Computed values

Ti3Mn [Immm] was studied in PET-OMAD-S (machine-learned potential), where its frequency of the lowest Γ-point optical mode (negative values denote imaginary frequencies) equals 155.0 cm-1. As measured, HfN (Fm-3m) has a plasma energy of 8.09 eV (film, 295 K, Drude-Lorentz fit to published optical spectra). rock-salt HfN [Fm-3m] (+5.4% shear strain between [110] and [001]) was studied in r2SCAN, where its density of states within about 0.2 eV of the Fermi energy equals 0.285 states/eV per atom, its mean Fermi speed equals 11.16 10⁵ m/s, its free-carrier plasma energy averaged over all directions equals 9.199 eV, its ρ × λ (directional average) equals 6.823 10⁻¹⁶ Ω m² and its shear stress component equals 6.567 GPa.